Calculated properties

[PBEsol] tetragonal rutile stannic oxide, at 1.5 GPa: C13 = 149.3 GPa, C33 = 411.6 GPa, C44 = 90.32 GPa, Hill-averaged Poisson ratio = 0.307 [lab value: SnO2 (P42/mnm) at ambient pressure: C13 155.5 GPa (single crystal), C33 449.6 GPa (single crystal), C44 103.1 GPa (single crystal, 300 K), Poisson's ratio 0.29 (298 K)]
[PBEsol] CuAl (P63/mmc): C13 = 73.33 GPa, C33 = 269.9 GPa, C44 = 48.30 GPa, intraband plasma frequency ωp (isotropic average) = 6.926 eV, in-plane Drude plasma frequency = 6.979 eV, Drude plasma energy ħω_p along the c axis = 6.819 eV
[PBEsol] wurtzite cadmium(II) telluride (P6_3mc): C13 = 28.30 GPa, C33 = 71.49 GPa, C44 = 11.82 GPa, Hill-averaged Poisson ratio = 0.351, polycrystalline longitudinal sound velocity = 3.218 km s⁻¹, vt (polycrystal) = 1.540 km s⁻¹ [lab value: CdTe (zincblende, F-43m): Poisson's ratio 0.41, longitudinal speed of sound 3.4 km/s (300 K), transverse speed of sound 1.7 km/s (300 K)]
[r2SCAN] hcp cadmium metal (remark: doubtful: it relaxed to a cell whose proportions differ from the given one's by over 8%): C13 = 36.87 GPa, C33 = 41.56 GPa, C44 = 13.36 GPa, intraband plasma frequency ωp (isotropic average) = 7.910 eV, in-plane Drude plasma frequency = 7.742 eV, Drude plasma energy ħω_p along the c axis = 8.237 eV [lab value: C13 38.3 GPa (hcp, single crystal, 298 K), C33 51.3 GPa (hexagonal, single crystal, 293 K, isothermal), C44 19 GPa (hcp (Mg type), single crystal)]
[PBEsol] ordered Sc0.25Ga0.25Al0.5N (P4mm): C13 = 152.3 GPa, C33 = 393.4 GPa, C44 = 215.0 GPa, Hill-averaged Poisson ratio = 0.199, polycrystalline longitudinal sound velocity = 9.643 km s⁻¹, vt (polycrystal) = 5.910 km s⁻¹
[PBEsol] wurtzite ZnTe (P63mc): C13 = 27.32 GPa, C33 = 99.86 GPa, C44 = 19.54 GPa, Hill-averaged Poisson ratio = 0.296, polycrystalline longitudinal sound velocity = 3.783 km s⁻¹, vt (polycrystal) = 2.034 km s⁻¹ [lab value: ZnTe (F-43m): Poisson's ratio 0.31, longitudinal speed of sound 3.8 km/s (298 K)]
[PBEsol] TaRuAl2 (I-4m2): C13 = 161.0 GPa, C33 = 241.2 GPa, C44 = 73.28 GPa, intraband plasma frequency ωp (isotropic average) = 4.196 eV, in-plane Drude plasma frequency = 2.881 eV, Drude plasma energy ħω_p along the c axis = 6.018 eV
[PBEsol] ordered AlAs0.5Sb0.5 (P-4m2): C13 = 46.40 GPa, C33 = 91.83 GPa, C44 = 42.18 GPa, Hill-averaged Poisson ratio = 0.272, Vickers hardness (empirical model) = 5.008 GPa, polycrystalline longitudinal sound velocity = 5.144 km s⁻¹
[LDA] MgZn2Se3 (I-4m2): C13 = 53.80 GPa, C33 = 86.99 GPa, C44 = 30.95 GPa, Hill-averaged Poisson ratio = 0.334, polycrystalline longitudinal sound velocity = 4.490 km s⁻¹, vt (polycrystal) = 2.244 km s⁻¹
[PBEsol] HfMoSi (P3m1): C13 = 136.2 GPa, C33 = 246.3 GPa, C44 = 81.04 GPa, intraband plasma frequency ωp (isotropic average) = 4.281 eV, in-plane Drude plasma frequency = 4.582 eV, Drude plasma energy ħω_p along the c axis = 3.605 eV
[PBEsol] BaCuSF (P4/nmm): C13 = 54.13 GPa, C33 = 99.70 GPa, C44 = 39.83 GPa, Hill-averaged Poisson ratio = 0.299, polycrystalline longitudinal sound velocity = 4.449 km s⁻¹, vt (polycrystal) = 2.380 km s⁻¹
[PBEsol] Pd2CuIn (P3m1): C13 = 110.3 GPa, C33 = 253.9 GPa, C44 = 51.39 GPa, intraband plasma frequency ωp (isotropic average) = 5.511 eV, in-plane Drude plasma frequency = 5.716 eV, Drude plasma energy ħω_p along the c axis = 5.074 eV